{"formula": "ordered Hf₀.₈₇₅Ti₀.₁₂₅O₂", "sg": "P1, No. 1", "xc": "r2SCANh", "computed band gap [eV]": 4.4}
{"formula": "Ge₂HfO₆", "sg": "P4₂/mnm, No. 136", "xc": "TASK", "computed band gap [eV]": 4.2}
{"formula": "Y4NiMnCr2O12", "sg": "P-1", "xc": "DFT-HSE06", "computed band gap [eV]": 2.6}
{"formula": "rock salt BrNa", "xc": "DFT-HSE06", "computed band gap [eV]": 5.5, "expt.": "band gap = 7.1 eV"}